DFT results

r²SCAN+D3(BJ) gives C4H5N3O2 in P1 (+3% uniaxial strain along [100]) a hole mass (harmonic mean over directions) of 1.453 m_e, an energy relative to the unstrained cell of -0.019 meV/atom and a uniaxial stress, positive in tension of -0.059 GPa.
optPBE-vdW predicts that Pb$_{2}$SSe in R3m has a hole mass (harmonic mean over directions) of 0.502 m_e.
hybrid DFT (HSE06) predicts that CdH$_{12}$TeO$_{9}$ in R3 (remark: doubtful) has a hole mass (harmonic mean over directions) of 7.088 m_e.
r²SCAN+D3(BJ) gives AgC$_{6}$F$_{5}$ in Cmcm a hole mass (harmonic mean over directions) of 0.961 m_e.
DFT (PBEsol) gives Sr2BiTaO6 in Amm2 (remark: doubtful) a hole mass (harmonic mean over directions) of 2.141 m_e.
DFT (r2SCAN) predicts that TiZrO4 in C2/m (+3% uniaxial strain along [001], other dimensions held) has a hole mass (harmonic mean over directions) of 2.386 m_e, a median energy of the optical transitions of 7.182 eV, an energy relative to the unstrained cell of 9.708 meV/atom and a uniaxial stress, positive in tension of 7.747 GPa.
DFT-LDA gives Sr5N2Se2 in C2/m (at 6 GPa) a hole mass (harmonic mean over directions) of 0.989 m_e.
DFT (r2SCAN) gives Na$_{2}$CN$_{2}$ in C2/m a hole mass (harmonic mean over directions) of 2.535 m_e.
r²SCAN+D3(BJ) gives rhombohedral MoS$_{2}$ a hole mass (harmonic mean over directions) of 0.708 m_e. As measured, MoS2 (2H, P63/mmc) has a hole mass of 0.8 m_e (in the basal plane, 20 K, ARPES).
hybrid DFT (HSE06) predicts that Ca$_{2}$SeF$_{2}$ in P$\bar{3}$m1 (remark: doubtful) has a hole mass (harmonic mean over directions) of 0.831 m_e.
TASK predicts that SnZrPb$_{2}$O$_{6}$ in P4/mmm (remark: doubtful) has a hole mass (harmonic mean over directions) of 1.634 m_e.
DFT (PBEsol) predicts that Ga$_{2}$LaAg$_{3}$O$_{6}$ in C2/m (under uniaxial strain of +2% in the [100] direction, other dimensions fixed) (remark: doubtful) has a hole mass (harmonic mean over directions) of 1.457 m_e.
r²SCAN+D3(BJ)-ATM gives monoclinic Cu$_{2}$SiS$_{3}$ ((001) biaxial strain, ε$_{∥}$ = +3%, ε$_{⊥}$ = 0) a hole mass (harmonic mean over directions) of 0.876 m_e, an energy relative to the unstrained cell of 19.78 meV/atom and a mean in-plane stress, positive in tension of 5.701 GPa.
DFT (r2SCAN) predicts that HfNa$_{2}$BaSe$_{4}$ in I$\bar{4}$2m has a hole mass (harmonic mean over directions) of 0.989 m_e.
HLE17 gives Ga3Al3P4N2 in P3m1 a hole mass (harmonic mean over directions) of 0.357 m_e.
vdW-DF gives As$_{2}$S$_{2}$Se in R3m (lattice parameters set to Sb$_{2}$S$_{2}$Se values) a hole mass (harmonic mean over directions) of 1.595 m_e.
DFT-LDA predicts that C$_{5}$H$_{9}$Cl$_{4}$Hg$_{2}$NO$_{2}$ in P1 (remark: doubtful) has a hole mass (harmonic mean over directions) of 7.445 m_e.
rev-vdW-DF2 predicts that SnZnSSe in P6$_{3}$mc (biaxial ε$_{∥}$ = +0.5%, (0001) plane) has a hole mass (harmonic mean over directions) of 0.572 m_e, an energy relative to the unstrained cell of 0.260 meV/atom and a mean in-plane stress, positive in tension of 0.405 GPa.
GLLB-SC gives Pb$_{2}$SrTe$_{2}$Se in Immm a hole mass (harmonic mean over directions) of 0.230 m_e.
DFT-LDA gives GeBi$_{2}$Te$_{4}$ in R$\bar{3}$m (biaxial ε$_{∥}$ = +2%, (10$\bar{1}$0) plane) a hole mass (harmonic mean over directions) of 0.293 m_e.
DFT (r2SCAN) predicts that AlSc$_{2}$YN$_{4}$ in C2/m ((010) biaxial strain, ε$_{∥}$ = +2%, ε$_{⊥}$ = 0) has a hole mass (harmonic mean over directions) of 0.420 m_e, an energy relative to the unstrained cell of 12.94 meV/atom and a mean in-plane stress, positive in tension of 8.902 GPa.
TASK gives ZnMgS$_{2}$ in Pmc2$_{1}$ (-3.6% [010] uniaxial strain) a hole mass (harmonic mean over directions) of 0.764 m_e.
PBEsol+SOC predicts that InScBr$_{6}$ in Fm$\bar{3}$m has a hole mass (harmonic mean over directions) of 1.110 m_e.
mBJ predicts that CuGaTi2O6 in R3 (-3.6% biaxial strain in the (10-10) plane) (remark: doubtful) has a hole mass (harmonic mean over directions) of 6.438 m_e.
r²SCAN+rVV10 predicts that C$_{10}$H$_{7}$Sb$_{3}$ in P$\bar{1}$ (remark: doubtful) has a hole mass (harmonic mean over directions) of 0.693 m_e.
SCAN gives CaP$_{2}$O$_{4}$ in I4/mmm a hole mass (harmonic mean over directions) of 0.582 m_e.
DFT (r2SCAN) predicts that SrPb4Se4S in Immm (-3% biaxial strain in the (100) plane) has a hole mass (harmonic mean over directions) of 0.209 m_e, an energy relative to the unstrained cell of 17.40 meV/atom and a mean in-plane stress, positive in tension of -3.278 GPa.
DFT (PBEsol) gives Cd$_{5}$S$_{4}$Se in R3m (biaxial ε$_{∥}$ = +1%, (0001) plane) a hole mass (harmonic mean over directions) of 0.288 m_e, an energy relative to the unstrained cell of 1.267 meV/atom and a mean in-plane stress, positive in tension of 0.959 GPa.
DFT (r2SCAN) predicts that BiCu$_{2}$LaO$_{2}$S$_{2}$ in Cmm2 (remark: doubtful) has a hole mass (harmonic mean over directions) of 1.578 m_e.
HSE06+D3 gives C$_{8}$H$_{6}$O$_{2}$ in P2$_{1}$/c (remark: doubtful) a hole mass (harmonic mean over directions) of 4.189 m_e.
rev-vdW-DF2 predicts that PNO$_{2}$F$_{6}$ in C2/m (pressure: 2 GPa) (remark: doubtful) has a hole mass (harmonic mean over directions) of 7.177 m_e.
rev-vdW-DF2 predicts that W$_{3}$MoTe$_{8}$ in Imm2 (biaxial ε$_{∥}$ = -1%, (010) plane) (remark: doubtful) has a hole mass (harmonic mean over directions) of 0.534 m_e.